PBE gives Pb3HfZrO7 in I4mm a V/N of 15.6 Å³ per atom.
revPBE predicts that SnGeO4 in Cmmm (-0.75% biaxial strain in the (001) plane) has a calculated lowest direct bandgap of 1.135 eV.
PBEsol gives SnGeSi4O12 in C2 (-0.8% biaxial strain in the (001) plane) an E_strain of 0.594 meV/atom and an average in-plane stress (σ_xx + σ_yy)/2 (tensile > 0) of -0.528 GPa.
r²SCAN gives MnSnCl6 in R3 ((0001) plane strained biaxially by +3%) a maximum spin magnetic moment on a single atom of 4.419 μ_B.
Experimentally, KTaO3 (Pm-3m) has a smallest direct gap of 4.15 eV (295 K, spectroscopic ellipsometry). HSE06 gives KTaO3 in Amm2 a calculated lowest direct bandgap of 4.240 eV.
PBEsol predicts that a 2D sheet of CdCu3O4 (keeping the CdSn3O4 lattice) has a DOS within ~0.2 eV of E_F of 0.395 states/eV per atom.
PBE predicts that BaGd in Pm-3m ((001) plane strained biaxially by +2%) (remark: doubtful) has a DOS within ~0.2 eV of E_F of 2.363 states/eV per atom and a spin polarization P close to the Fermi level of -31.04 %.
PBEsol gives Co4Pt3Pd in Pmmm (pressurized to 4 GPa) a magnetic moment per atom of 1.09 μB/atom.
PBEsol gives HfNb2CN2 in P3m1 (-1% biaxial strain in the (11-20) plane) a calculated VBM–CBM gap of 0.00 eV.
MACE-MPA-0 (machine-learned potential) predicts that ordered Al0.75In0.25P in Amm2 (Ima2 configuration) has a relative energy vs. P-43m ordering of 10.83 meV/atom.
r²SCAN predicts that vanadium dioxide in Pmc2_1 (remark: not the ground state; doubtful: the cell's symmetry or starting geometry may have kept it from a lower structure) has a maximum spin magnetic moment on a single atom of 0.963 μ_B.
LDA gives AlB3P4 in Imm2 a V/N of 16.9 Å³ per atom.
HSEsol gives Ti2GeO6 in C222 a calculated lowest direct bandgap of 5.411 eV.
GFN1-xTB (tight binding) gives ordered AlAs0.8Sb0.2 in R3m a frequency of the lowest Γ-point optical mode (negative values denote imaginary frequencies) of -25.94 cm-1.
PBEsol predicts that barium iron niobate in Pmm2 has a DOS within ~0.2 eV of E_F of 0.221 states/eV per atom, a spin polarization P close to the Fermi level of -57.64 % and a maximum spin magnetic moment on a single atom of 3.410 μ_B.
revPBE gives CaZnO2 in Cmmm a m_h* (harmonic average over directions) of 3.691 mₑ.